Task: estimate the HSE06 result for BaMgO$_2$ (P3$_1$21).
Answer: theoretical smallest valence-to-conduction band separation at the same k-point 4.88 eV, ρ 4.76 g/cm³ and formation energy ΔE$_{cp}$ relative to the most competing phases 43 meV per atom

Task: estimate the HSE06 result for CsCdBr$_3$ (Pnma).
Answer: theoretical smallest valence-to-conduction band separation at the same k-point 4.21 eV
As measured, CsCdBr3 (P63/mmc) has an optical gap of 4.1 eV (experimental value quoted from earlier work).

Q: What does HSE06 give for Cd$_2$GeP$_4$ (Pnma)?
A: The theoretical smallest valence-to-conduction band separation at the same k-point is 1.64 eV.

Q: What does HSE06 give for CuZn4Sn3P16O48 (P1)?
A: The theoretical smallest valence-to-conduction band separation at the same k-point is 2.39 eV.

Task: estimate the HSE06 result for FeSb$_3$C$_8$N$_8$H$_{20}$F$_{24}$ (P1).
Answer: theoretical smallest valence-to-conduction band separation at the same k-point 3.73 eV

Task: estimate the HSE06 result for BiSbTe (Pnma).
Answer: theoretical smallest valence-to-conduction band separation at the same k-point 0.08 eV and theoretical band gap including spin-orbit coupling 0.00 eV

Q: What does HSE06 give for Li$_3$LuO$_3$ (R$\bar{3}$)?
A: The theoretical smallest valence-to-conduction band separation at the same k-point is 6.29 eV, the theoretical band gap including spin-orbit coupling is 6.26 eV, the ρ is 5.51 g/cm³ and the formation energy ΔE$_{cp}$ relative to the most competing phases is 39 meV per atom.

Q: What does HSE06 give for CuGa$_2$AsS$_2$ (I$\bar{4}$m2)?
A: The theoretical smallest valence-to-conduction band separation at the same k-point is 1.14 eV, the theoretical band gap including spin-orbit coupling is 1.12 eV, the ρ is 4.67 g/cm³ and the formation energy ΔE$_{cp}$ relative to the most competing phases is 40 meV per atom.

Task: estimate the HSE06 result for CsHg$_2$Br$_5$ (P2$_1$/m).
Answer: theoretical smallest valence-to-conduction band separation at the same k-point 3.03 eV and theoretical band gap including spin-orbit coupling 2.89 eV

Task: estimate the HSE06 result for CaGa$_2$Te$_4$ (Cccm).
Answer: theoretical smallest valence-to-conduction band separation at the same k-point 1.18 eV and theoretical band gap including spin-orbit coupling 0.79 eV

Task: estimate the HSE06 result for stannite Cu$_2$ZnGeSe$_4$ (I$\bar{4}$2m).
Answer: theoretical smallest valence-to-conduction band separation at the same k-point 0.85 eV
As measured, Cu2ZnGeSe4 (I-4) has a band gap of 1.38 eV (powder, diffuse reflectance).

Q: What does HSEsol give for YInS$_3$ (P2$_1$2$_1$2$_1$)?
A: The theoretical smallest valence-to-conduction band separation at the same k-point is 2.77 eV, the theoretical band gap including spin-orbit coupling is 2.76 eV and the ρ is 4.66 g/cm³.

Task: estimate the HSE06 result for HgBeSe$_2$ (Pna2$_1$).
Answer: theoretical smallest valence-to-conduction band separation at the same k-point 1.96 eV

Q: What does HSE06 give for YIn(PO$_4$)$_2$ (I$\bar{4}$m2)?
A: The theoretical smallest valence-to-conduction band separation at the same k-point is 5.32 eV, the theoretical band gap including spin-orbit coupling is 5.32 eV, the ρ is 4.73 g/cm³ and the formation energy ΔE$_{cp}$ relative to the most competing phases is 38 meV per atom.

Q: What does HSE06 give for Hf$_2$ZrN$_4$ (C2/m)?
A: The theoretical smallest valence-to-conduction band separation at the same k-point is 1.86 eV.

Task: estimate the HSE06 result for HgZn$_4$S$_5$ (I$\bar{4}$).
Answer: theoretical smallest valence-to-conduction band separation at the same k-point 2.62 eV

Q: What does HSE06 give for TbBiV$_2$O$_8$ (I$\bar{4}$m2) (remark: 4f levels left out)?
A: The theoretical smallest valence-to-conduction band separation at the same k-point is 4.54 eV.
When TbBiV2O8 (alloy, I41/amd) is measured, the band gap is 2.62 eV (diffuse reflectance).

Q: What does HSE06 give for Al$_2$SiTe (P$\bar{3}$m1)?
A: The theoretical smallest valence-to-conduction band separation at the same k-point is 0.68 eV and the theoretical band gap including spin-orbit coupling is 0.45 eV.

Task: estimate the r2SCAN+rVV10 result for spinel ZnGa2O4 (Fd-3m).
Answer: theoretical smallest valence-to-conduction band separation at the same k-point 3.42 eV

Task: estimate the HSE06 result for BiTeO4 (Cc).
Answer: theoretical smallest valence-to-conduction band separation at the same k-point 3.93 eV and theoretical band gap including spin-orbit coupling 3.62 eV

Task: estimate the HSE06 result for wurtzite-derived ZnTiN$_2$.
Answer: theoretical smallest valence-to-conduction band separation at the same k-point 3.99 eV

Q: What does HSE06 give for NdTa$_2$O$_6$F (Imma) (remark: 4f levels left out)?
A: The theoretical smallest valence-to-conduction band separation at the same k-point is 4.98 eV and the theoretical band gap including spin-orbit coupling is 4.66 eV.

Q: What does HSE06 give for Sr$_3$MgTe$_4$ (P4/mmm)?
A: The theoretical smallest valence-to-conduction band separation at the same k-point is 2.14 eV.

Q: What does HSE06 give for scheelite-type YAsO$_4$?
A: The theoretical smallest valence-to-conduction band separation at the same k-point is 6.22 eV, the ρ is 5.42 g/cm³ and the formation energy ΔE$_{cp}$ relative to the most competing phases is 20 meV per atom.
Experiment gives YAsO4 (chernovite, I41/amd) a density of 4.866 g/cm³ (single crystal, calculated from X-ray cell).

Q: What does HSE06 give for KZnScTe3 (Cmcm)?
A: The theoretical smallest valence-to-conduction band separation at the same k-point is 1.72 eV.

Q: What does HSE06 give for Zn$_3$Te$_2$Se (Imm2)?
A: The theoretical smallest valence-to-conduction band separation at the same k-point is 2.06 eV and the theoretical band gap including spin-orbit coupling is 1.83 eV.

Q: What does HSE06 give for PbSn(BO3)2 (R-3)?
A: The theoretical smallest valence-to-conduction band separation at the same k-point is 5.62 eV, the ρ is 6.05 g/cm³ and the formation energy ΔE$_{cp}$ relative to the most competing phases is 0 meV per atom.

Task: estimate the HSE06 result for CaTm$_2$Te$_4$ (P2/m) (remark: 4f levels left out).
Answer: theoretical smallest valence-to-conduction band separation at the same k-point 1.20 eV and theoretical band gap including spin-orbit coupling 0.89 eV

Task: estimate the r2SCAN result for CaBiO2Cl (P21/m).
Answer: theoretical smallest valence-to-conduction band separation at the same k-point 4.29 eV

Task: estimate the HSE06 result for PbSb2O6-type SrSb2O6 (P-31m).
Answer: theoretical smallest valence-to-conduction band separation at the same k-point 5.06 eV

Task: estimate the HSE06 result for Cd$_5$OS$_4$ (I$\bar{4}$).
Answer: theoretical smallest valence-to-conduction band separation at the same k-point 1.72 eV, theoretical band gap including spin-orbit coupling 1.70 eV, ρ 5.04 g/cm³ and formation energy ΔE$_{cp}$ relative to the most competing phases 30 meV per atom

Task: estimate the HSE06 result for AgVP2Se6 (P1).
Answer: theoretical smallest valence-to-conduction band separation at the same k-point 1.57 eV